Q: What does DFT-PBEsol give for YSc2In2N5 in I4mm?
A: The bulk elastic modulus is 183 GPa.

Task: estimate the SevenNet-l3i5 (machine-learned potential) result for Y2InCu in P4/mmm.
Answer: bulk elastic modulus 65 GPa

Q: What does DFT-PBE give for tetragonal ordered Sc0.5In0.25Ga0.25N in I4/mmm?
A: The bulk elastic modulus is 185 GPa.

Q: What does MACE-MPA-0 (machine-learned potential) give for tetragonal Co2RhRu in P4/mmm?
A: The bulk elastic modulus is 232 GPa.

Task: estimate the PET-OMat-S (machine-learned potential) result for Ga4Sb2AsP in P-42m.
Answer: bulk elastic modulus 53 GPa

Q: What does EAM (force field) give for monoclinic Al7Co in C2/m?
A: The bulk elastic modulus is 83 GPa.

Q: What does DFT-PBE give for CdZnSn2O6 in R3?
A: The bulk elastic modulus is 126 GPa.

Q: What does PET-OMat-S (machine-learned potential) give for Sn2Si5C in P-42m?
A: The bulk elastic modulus is 80 GPa.

Q: What does PET-OMat-S (machine-learned potential) give for AuCuSn2 in Pnnm?
A: The bulk elastic modulus is 75 GPa.

Task: estimate the DFT-PBE result for cubic ordered HgTe0.25Se0.75 in P-43m.
Answer: bulk elastic modulus 40 GPa

Q: What does MACE-MPA-0 (machine-learned potential) give for cubic Co4MoNb in F-43m?
A: The bulk elastic modulus is 212 GPa.

In experiments on Ga2O3 (C2/m), the bulk modulus is 182.6 GPa (single crystal, resonant ultrasound spectroscopy).
Task: estimate the PET-OMAD-S (machine-learned potential) result for beta-Ga2O3 in C2/m.
Answer: bulk elastic modulus 165 GPa

Q: What does DFT-PBEsol give for LaSiGeTaO8 in I-4m2?
A: The bulk elastic modulus is 193 GPa.

Q: What does DFT (LDA) give for cubic perovskite CdCsCl3?
A: The bulk elastic modulus is 44 GPa.

Q: What does DFT-PBE give for cubic ordered Al0.25Ga0.75Sb in P-43m (remark: doubtful)?
A: The bulk elastic modulus is 47 GPa.

Task: estimate the PET-MAD-S 1.6 (machine-learned potential) result for cubic Y4P2S3 in P-43m.
Answer: bulk elastic modulus 54 GPa

Q: What does EAM (force field) give for monoclinic Al3Cu4 in C2/m?
A: The bulk elastic modulus is 148 GPa.

Q: What does PET-MAD-S 1.6+D3(BJ) (machine-learned potential) give for trigonal ordered BiTe0.5Se0.5 in P3m1?
A: The bulk elastic modulus is 31 GPa.

Task: estimate the DFT-PBEsol result for AlGa2N3 in Cmc21.
Answer: bulk elastic modulus 193 GPa

Q: What does SevenNet-l3i5+D3(BJ) (machine-learned potential) give for ZrSn3S8 in C2/m?
A: The bulk elastic modulus is 39 GPa.

Q: What does DFT-PBE give for Al4As3P in P-43m?
A: The bulk elastic modulus is 71 GPa.

Q: What does PET-OMat-S+D3(BJ) (machine-learned potential) give for GaAlB2N4 in Cm?
A: The bulk elastic modulus is 250 GPa.

Task: estimate the SevenNet-0 (machine-learned potential) result for trigonal ordered Hf0.5Zr0.5N in P-3m1.
Answer: bulk elastic modulus 270 GPa

Q: What does PET-OMAD-S (machine-learned potential) give for orthorhombic LuAgMgB6 in Amm2?
A: The bulk elastic modulus is 159 GPa.